Calculated properties

According to hybrid DFT (HSE06), WN2 (Fd-3m) (+3.6% biaxial strain in the (001) plane) has a calculated band gap of 1.13 eV. At the PET-MAD-S 1.6 (machine-learned potential) level, GaAl3N4 (R-3m) (-3% biaxial strain in the (0001) plane, other dimensions held) shows an energy relative to the unstrained cell of 34.27 meV/atom and a mean in-plane stress, positive in tension of -23.10 GPa. According to DFT (r2SCAN), In2ZnO4 (Imma) (on the lattice of ZnGa2O4) has a mean distance to the nearest neighbour of 1.956 Å and a mean distance from the In site to its first shell of neighbours of 2.001 Å. At the DFT (PBEsol) level, Ir2RhNb (P4/mmm) shows a resistivity times mean free path, ρλ (mean over directions) of 10.93 10⁻¹⁶ Ω m², a resistivity times mean free path, ρλ (in the basal plane) of 10.48 10⁻¹⁶ Ω m², a resistivity times mean free path, ρλ (along c) of 11.96 10⁻¹⁶ Ω m², a Poisson's ratio (Hill average) of 0.242, a longitudinal speed of sound in a polycrystal of 5.982 km/s and a transverse speed of sound in a polycrystal of 3.491 km/s. At the DFT (PBEsol) level, GaCo3Sc2 (R-3m) shows a volume of 13.6 Å³ per atom. At the DFT (r2SCAN) level, Al4Nb (R-3m) shows a resistivity times mean free path, ρλ (along c) of 12.48 10⁻¹⁶ Ω m². According to DFT (PBEsol), PdPt5 (C2/m) (remark: without LO-TO splitting) has a highest zone-center phonon of 210 cm⁻¹. At the HISS level, W3NiB4 (Cm) (+1.8% shear strain between [100] and [010]) shows a density of states within about 0.2 eV of the Fermi level of 0.220 states/eV per atom, an energy relative to the unstrained cell of 2.352 meV/atom and a shear stress of 4.223 GPa. According to DFT (PBEsol), Ru2PdSi2 (P4/mbm) has a bulk modulus of 244 GPa. At the SevenNet-l3i5 (machine-learned potential) level, BaAuGe3 (I4mm) shows a shear modulus (Hill average) of 13.57 GPa, a Young's modulus (Hill average) of 37.76 GPa, an elastic constant C11 of 78.44 GPa, an elastic constant C12 of 50.00 GPa, an elastic constant C13 of 47.46 GPa and an elastic constant C33 of 76.30 GPa. According to PET-OMat-S (machine-learned potential), In4CuAu (I422) has a volume of 21.8 Å³ per atom. At the PBEsol+D3 level, InAsS3 (Cmc2_1) shows a calculated smallest direct gap of 1.431 eV. At the DFT (PBEsol) level, Ti3Ir2Ga3 (P-62m) (on the lattice of Ti3Co2Ga3) shows a lowest optical phonon at the zone centre (negative if imaginary) of 117.2 cm⁻¹. At the DFT (PBEsol) level, SnCo2Ti (I4/mmm) shows a magnetic moment of 0.50 μB per atom. As measured, SnCo2Ti (Fm-3m) has a saturation moment per atom of 0.49 μB. At the AM05 level, ordered Sn0.875Si0.125 (R3m) (remark: doubtful: it includes the strain energy of another functional's geometry) shows a formation energy of 0.06 eV per atom. According to DFT (PBEsol), TlLi2AsI6 (R-3) (+2% uniaxial strain along [0001], other dimensions held) has a lowest optical phonon at the zone centre (negative if imaginary) of 31.20 cm⁻¹, a mean electronic relative permittivity of 5.983 and a long-wavelength refractive index (mean over directions) of 2.446.